Calculated properties

[DFT-r2SCAN] Ca3Pt7Au2 (space group R-3m): field gradient Vzz (Au) = -27.0 ×10²¹ V/m², field gradient's asymmetry (Au) = 0.00, quadrupole coupling size (Au) = 357 MHz, highest NQR line (Au) = 178 MHz
[r²SCAN with HSE06 band edges] monoclinic lanthanum dititanate, La on the Ti site, Wyckoff position 2a at (0.47, 0.09, 0.38), chemical potentials most favourable to the defect (remark: further charges may be stable): formation energy with Fermi level at valence band top (charge +1) = 0.76 eV
[r²SCAN+rVV10] Ba3S2 (space group R-3m): states at Fermi level = 0.59 per eV per atom, unenhanced Sommerfeld coefficient = 7.00 mJ/(mol K²)
[G₀W₀@HSE06] AlVTe2O8 (space group P2_1/c), after r2SCAN+rVV10 structural relaxation: computed band gap = 4.75 eV [experiment: band gap = 2.9 eV (UV-vis diffuse reflectance)]
[DFT-r2SCAN] BaGeB2S6 (space group P1): rms displacement at 298 K (Ba, a) = 0.109 Å, rms displacement at 298 K (Ba, b) = 0.120 Å, rms displacement at 298 K (Ba, c) = 0.117 Å, rms displacement at 298 K (Ge, a) = 0.087 Å, rms displacement at 298 K (Ge, b) = 0.085 Å, rms displacement at 298 K (Ge, c) = 0.078 Å
[r²SCAN + spin-orbit coupling] MnIr2Te6 (space group C2/m): orbital moments (spins along [0.42 0 1], Mn) = 0.047 μB, orbital moments (spins along [0.42 0 1], Ir) = 0.013 μB, orbital moments (spins along b, Ir) = 0.022 μB
[DFT-r2SCAN] Ti2VIr (space group P4_2/mmc): field gradient Vzz (Ir) = -4.24 ×10²¹ V/m², field gradient's asymmetry (Ir) = 0.65, quadrupole coupling size (Ir) = 83.7 MHz, highest NQR line (Ir) = 44.7 MHz
[HSE06 + spin-orbit coupling] cubic lanthanum oxide, electrons: Seebeck coefficient at 300 K (doping 1e+21 per cm³) = 2 μV/K
[r²SCAN+rVV10 with HSE06 band edges] monoclinic BiSe2(10-1) with a hexagonal BeO(10-10) overlayer: valence offset (film less substrate) = -2.69 eV, conduction offset (film less substrate) = 6.20 eV
[DFT-r2SCAN] BaMnAsF (space group P4/nmm): Neel temperature = 245 K, fastest magnon speed = 31 km/s
[r²SCAN with HSE06 band edges] MgGeTeO6 (space group P-31c), Sb on Ge's site, in equilibrium with the phases into which the crystal would decompose (remark: further charges may be stable): formation energy with Fermi level in mid gap = 0.55 eV
[r²SCAN + spin-orbit coupling] La5Pb3P (space group P6_3/mcm), holes (remark: The undoped crystal's own electrons and holes change the coefficient by 10 μV/K or more up to 10²⁰ per cm³ at 300 K, up to 10²¹ at 600 K and up to 10²¹ at 900 K, and the second set's often at heavier doping and lower temperature too. Those values, of which some even have their sign reversed, hang on the gap, and on giving electrons and holes the same relaxation time. r2SCAN can close a real gap): Seebeck coefficient at 900 K (doping 1e+21 per cm³) = 29 μV/K
[r²SCAN with HSE06 band edges] K7BaY2B15O30 (space group R32), La at the Ba position, defect formation energy minimized over growth conditions: formation energy with Fermi level at valence band top (charge +1) = -3.64 eV, formation energy with Fermi level at valence band top (charge -1) = 7.97 eV
[DFT-HSE06] MnP2S8 (space group P-1): computed least direct gap = 1.15 eV
[r²SCAN + spin-orbit coupling] C14 Nb2Ni3Si: orbital moments (spins along a, Nb) = -0.005 μB
[DFT-r2SCAN] KVO2(SO4) (space group P2_12_12_1): rms displacement at 298 K (K, a) = 0.156 Å, rms displacement at 298 K (K, b) = 0.160 Å, rms displacement at 298 K (K, c) = 0.143 Å, rms displacement at 298 K (V, a) = 0.105 Å, rms displacement at 298 K (V, b) = 0.110 Å, rms displacement at 298 K (V, c) = 0.101 Å
[DFT-r2SCAN] monoclinic hafnium oxide, O–H defect pair (O_i–H_i): transition level above valence band (+3/+1) = -0.10 eV
[r²SCAN + spin-orbit coupling] SrMg5Sb4 (space group P-3m1), holes (remark: The undoped crystal's own electrons and holes change the coefficient by 10 μV/K or more up to 10¹⁸ per cm³ at 600 K and up to 10¹⁹ at 900 K, and the second set's often at heavier doping and lower temperature too. Those values hang on the gap, and on giving electrons and holes the same relaxation time. r2SCAN usually makes a gap too narrow. HSE06 gives these bands a gap of 0.71 eV): highest power factor over relaxation time (600 K) = 9.9 ×10¹⁰ W/(m K² s), highest power factor over relaxation time (900 K) = 18 ×10¹⁰ W/(m K² s)
[r²SCAN + spin-orbit coupling] CrRh4Al3 (space group Pmmm): orbital moments (spins along c, Cr) = 0.006 μB, orbital moments (spins along b, Cr) = 0.006 μB
[DFT-r2SCAN] ScAg3Au (space group Cm): field gradient Vzz (Au) = -9.73 ×10²¹ V/m², field gradient's asymmetry (Au) = 0.13
[r²SCAN with HSE06 band edges] Ba2AlNbO6 (barium aluminum niobate) (space group Fm-3m), W at the Nb position, defect formation energy minimized over growth conditions (remark: further charges may be stable): formation energy with Fermi level in mid gap = -0.54 eV
[r²SCAN with HSE06 band edges] Y3ScO6 (space group Ia-3), Sc on the Y site, defect formation energy minimized over growth conditions: formation energy with Fermi level in mid gap = 0.17 eV
[r²SCAN + spin-orbit coupling] K2H7P3O9 (space group P-1), holes (remark: The holes are so heavy that they may hop rather than move in bands, which the calculation assumes): highest power factor over relaxation time (900 K) = 4.2 ×10¹⁰ W/(m K² s)
[DFT-HSE06] Rb2Ce2ScS6 (space group C2/m): computed band gap = 1.46 eV
[DFT-r2SCAN] Sc4Pt2Ag3 (space group P-3m1): field gradient Vzz (Pt) = 5.04 ×10²¹ V/m², field gradient's asymmetry (Pt) = 0.00
[DFT-r2SCAN] BaGa2GeS6 (space group P1): rms displacement along one axis at 298 K (Ba) = 0.151 Å, rms displacement along one axis at 298 K (Ga) = 0.102 Å, rms displacement along one axis at 298 K (Ge) = 0.097 Å, rms displacement along one axis at 298 K (S) = 0.110 Å
[r²SCAN shifted to the HSE06 gap] RbPdH (space group Cmcm): direct absorption at 589 nm = 3.8 per μm
[DFT-r2SCAN] ScAu2In (space group P4/mmm): quadrupole coupling size (Au) = 96.3 MHz, highest NQR line (Au) = 48.2 MHz
[DFT-r2SCAN] Cr2MnAl (space group F-43m): formation energy = -0.11 eV per atom
[DFT-r2SCAN] Y(HCO2)3 (yttrium formate) (space group R3m): rms displacement at 298 K (O, c) = 0.096 Å, rms displacement at 298 K (O, perpendicular to c) = 0.111 Å
[r²SCAN+rVV10] InGeAsS (space group P3m1): rms displacement at 298 K (In, c) = 0.139 Å, rms displacement at 298 K (In, perpendicular to c) = 0.110 Å, rms displacement at 298 K (Ge, c) = 0.134 Å, rms displacement at 298 K (Ge, perpendicular to c) = 0.099 Å, rms displacement at 298 K (As, c) = 0.122 Å, rms displacement at 298 K (As, perpendicular to c) = 0.104 Å
[r²SCAN with HSE06 band edges] Ba2NdSbO6 (space group R-3), Nd vacancy (remark: 4f levels left out): transition level above valence band (+3/+2) = 0.70 eV, transition level below conduction band (+3/+2) = 5.03 eV, transition level above valence band (+2/+1) = 1.16 eV, transition level below conduction band (+2/+1) = 4.57 eV, transition level above valence band (+1/0) = 1.22 eV, transition level below conduction band (+1/0) = 4.50 eV